{"formula": "Ag2GeTe3", "sg": "Cmc21", "case": "-1.5% biaxial strain in the (100) plane", "xc": "DFT-HSE06", "volume per atom [Å3/atom]": 31.0}
{"formula": "ZrTaSn2S8", "sg": "P2/m", "case": "+2.4% biaxial strain in the (100) plane", "xc": "SCAN+rVV10", "volume per atom [Å3/atom]": 23.3}
{"formula": "KGeP", "sg": "P63mc", "xc": "DFT-PBEsol", "volume per atom [Å3/atom]": 24.6}
{"formula": "Ca3Zn3Cd", "sg": "Imm2", "xc": "DFT-r2SCAN", "volume per atom [Å3/atom]": 25.3}
{"formula": "Sc5C", "sg": "R-3m", "xc": "MACE-MPA-0 (machine-learned potential)", "volume per atom [Å3/atom]": 21.2}
{"formula": "Sc5HfN5", "sg": "C2/m", "xc": "DFT-r2SCAN", "volume per atom [Å3/atom]": 12.5}
{"formula": "Nb", "sg": "Im-3m", "case": "-3% uniaxial strain along [001]", "experiment": "unstrained Nb (Im-3m): volume 17.98 Å³/atom (diffraction)", "xc": "GFN1-xTB (tight binding)", "volume per atom [Å3/atom]": 18.9}
{"formula": "NbF5", "sg": "P4/n", "case": "at 1.5 GPa", "experiment": "NbF5 (C2/m) at ambient pressure: volume 14.72 Å³/atom (diffraction)", "xc": "r²SCAN+D3(BJ)", "volume per atom [Å3/atom]": 12.5}
{"formula": "hcp Ru", "sg": "P63/mmc", "experiment": "volume 13.57 Å³/atom (diffraction)", "xc": "DFT-PBEsol", "volume per atom [Å3/atom]": 13.3}
{"formula": "NbFe6Ge4Si2", "sg": "P6/mmm", "xc": "DFT-r2SCAN", "remark": "doubtful: this method may have relaxed the cell to another structure than the given one", "volume per atom [Å3/atom]": 13.3}
{"formula": "C4H3N3", "sg": "Pc", "experiment": "volume 10.74 Å³/atom (158 K, diffraction)", "xc": "HSE06+D3(BJ)", "volume per atom [Å3/atom]": 10.9}
{"formula": "LuAsO3", "sg": "R3m", "xc": "MACE-MPA-0 (machine-learned potential)", "volume per atom [Å3/atom]": 16.6}